Simulation summary

formula  symmetry  case  experiment  method  remark  result
ZnIr2La2  #71  -  -  SevenNet-0 (machine-learned potential)  -  B_0 97 GPa
ReTe2  #194  -  -  LDA  doubtful: it includes the strain energy of another functional's geometry  heat of formation 0.2 eV atom⁻¹
Ga3AgAsPSe2  #6  2 + 2 superlattice  -  r2SCAN  -  effective mass of electrons 0.09 m0
ZrPt2Ga  P63/mmc  -  -  HSE06  doubtful: it includes the strain energy of another functional's geometry  heat of formation -1.2 eV atom⁻¹
Ni4MoV  #47  1 + 1 superlattice  -  PBEsol  -  near-Fermi-level density of states (DOS, window half-width ≈ 0.4 eV) 0.791 states/eV per atom; G_Hill 102.3 GPa; Hill Young's modulus E_H 269.7 GPa; VRH Poisson's ratio 0.319; longitudinal sound speed in the polycrystalline material 6.458 km s⁻¹; polycrystalline shear wave velocity 3.330 km s⁻¹
ordered Ti0.75Hf0.25  #194  -  -  PET-OMAD-S (machine-learned potential)  -  heat of formation 0.0 eV atom⁻¹
Mn3Fe3Ge2  Pmmn  2 + 2 superlattice  -  r2SCAN  -  near-Fermi-level density of states (DOS, window half-width ≈ 0.4 eV) 0.808 states/eV per atom; near-E_F spin polarization -13.91 %; largest atomic spin magnetic moment 2.727 μ_B
Sn2ZnCdTe4  P3m1  1 + 1 superlattice  -  sX-LDA  -  calculated E_g 0.3 eV
ordered Ti0.5Zr0.5S0.5Se1.5  #6  -  -  r²SCAN+D3(BJ)  -  ρ 4.899 g/cc; mean distance to the closest neighbouring atom 2.525 Å; lattice parameter a 6.025 Å; cell length b 3.642 Å; c-axis lattice parameter 6.304 Å; β angle of the conventional unit cell 90.28 °
Ni3PdCo2  #156  -  -  PET-OMat-S (machine-learned potential)  -  B_0 185 GPa
WVLa2N4  #47  3 + 3 superlattice  -  PET-OMat-S (machine-learned potential)  -  G_Hill 117.2 GPa; Hill Young's modulus E_H 285.0 GPa; VRH Poisson's ratio 0.216; longitudinal sound speed in the polycrystalline material 6.221 km s⁻¹; polycrystalline shear wave velocity 3.744 km s⁻¹; θ_D from elastic constants 510.0 K
PdNiSc2  #123  3 + 3 superlattice  -  OFR2  doubtful: it includes the strain energy of another functional's geometry  heat of formation -0.7 eV atom⁻¹
3R-NbSe2  -  -  -  rSCAN  doubtful: it includes the strain energy of another functional's geometry  heat of formation -1.0 eV atom⁻¹
ordered ScCu2Al1.5Ga1.5  #191  1 + 1 superlattice  -  r²SCAN-L  -  near-Fermi-level density of states (DOS, window half-width ≈ 0.4 eV) 0.312 states/eV per atom
NbNiPt  Pmmn  2 + 2 superlattice  -  BLYP  -  heat of formation -0.5 eV atom⁻¹
Ti2Tc2NiPdAl2  P-4m2  1 + 1 superlattice  -  PET-OMat-S (machine-learned potential)  -  heat of formation -0.6 eV atom⁻¹
ordered Ba0.5Ca0.5O2  #65  1 + 1 superlattice  -  OFR2  -  effective mass of electrons 0.66 m0
Ir7CoFe4  #65  -  -  r2SCAN  not the ground state  calculated E_g 0.0 eV
Mg2CaSe3  #164  -  -  HSE06  -  calculated E_g 3.2 eV
Y2ZnMg  P4/mmm  -  -  r2SCAN  -  heat of formation -0.3 eV atom⁻¹
AuCdTi2  #11  2 + 2 superlattice  -  r2SCAN  -  mean atomic volume 18 Å3/atom
ordered Y3Zn0.5Cd0.5N  #51  2 + 2 superlattice  -  r2SCAN  -  near-Fermi-level density of states (DOS, window half-width ≈ 0.4 eV) 0.861 states/eV per atom
BaHI  P4/nmm  -  -  PET-MAD-S 1.6 (machine-learned potential)  -  heat of formation -1.5 eV atom⁻¹
2H-Ag  -  -  volume = 17.81 Å³/atom (diffraction)  EAM (force field)  -  mean atomic volume 17 Å3/atom